DFT results

When InBiCr2O6 [R3] is calculated with PET-OMat-S (machine-learned potential), the B0 is 152 GPa. We ran PET-OMat-S (machine-learned potential) on Cr₃FeC₄ [Pmmm] and found that its B0 is 283 GPa. When an atomically thin sheet of ZnSnSSe (uniaxial ΔL/L0 = +2% along the in-plane direction orthogonal to a shortest lattice vector) is calculated with PW91 (remark: doubtful), the VBM depth below vacuum is 5.05 eV. As measured, MoS2 (3R, R3m) at ambient pressure has a density of 5.0098 g/cm³ (single crystal). As measured, MoS2 (rhombohedral, R3m) at ambient pressure has a = 3.16, c = 18.45 Å. We ran PBE+D3(BJ) on 3R-MoS₂ (pressurized to 2 GPa) and found that its a-axis lattice constant is 3.136 Å, its c is 17.51 Å, its mass per unit volume is 5.344 g/cm3, its average distance from each atom to its closest neighbor is 2.392 Å, its shortest center-to-vertex distance in the S coordination polyhedron is 2.391 Å and its maximum distance from S to its first-shell neighbors is 2.393 Å. When Mg3As2 (phase not stated) is measured, the formation enthalpy is -0.91 eV/atom (298 K, Knudsen effusion mass spectrometry). When Mg3As2 [Pn-3m] is calculated with DFT (PBE), the formation enthalpy is -0.46 eV atom⁻¹. When unstrained HfO2 (P21/c) is measured, the volume is 11.53 Å³/atom (diffraction). We ran DFT (PBEsol) on tetragonal HfO₂ (+0.5% isotropic strain within the (001) plane) and found that its mean atomic volume is 10.9 Å^3/atom. When InGa5P3As3 [P3m1] is calculated with DFT (PBE), the a-axis lattice constant is 4.031 Å, the c is 19.76 Å, the mass per unit volume is 4.663 g/cm3, the average distance from each atom to its closest neighbor is 2.430 Å, the shortest center-to-vertex distance in the As coordination polyhedron is 2.475 Å and the maximum distance from As to its first-shell neighbors is 2.664 Å. When Ga₂MnLa [P4/mmm] (-1.2% isotropic strain within the (001) plane) is calculated with r2SCAN meta-GGA, the average DOS within approximately ±0.2 eV of the Fermi level is 0.450 states/eV per atom, the mean Fermi speed is 4.502 10⁵ m/s, the spin polarization near the Fermi level is -23.64 % and the max. atomic spin moment ms is 3.710 Bohr magnetons. When BiGa₂Cl [P6̄m2] is calculated with rev-vdW-DF2, the formation enthalpy is -0.26 eV atom⁻¹. When WVS4 [P-3m1] (+2% biaxial strain in the (0001) plane) is calculated with DFT-LDA, the average DOS within approximately ±0.4 eV of the Fermi level is 0.399 states/eV per atom and the max. atomic spin moment ms is 0.020 Bohr magnetons. Measurements on TiO2 (P42/mnm) find a volume of 10.39 Å³/atom (diffraction). We ran Buckingham (force field) on TiO₂ [Fd3̄m] and found that its mean atomic volume is 25.5 Å^3/atom. When Al₄P₂AsSb [P4̄2m] is calculated with PET-OMAD-S (machine-learned potential), the G_VRH is 35.75 GPa, the E_Hill is 91.53 GPa, the second-order elastic constant C11 is 102.4 GPa, the second-order elastic constant C12 is 54.21 GPa, the second-order elastic constant C13 is 52.73 GPa and the second-order elastic constant C33 is 100.5 GPa.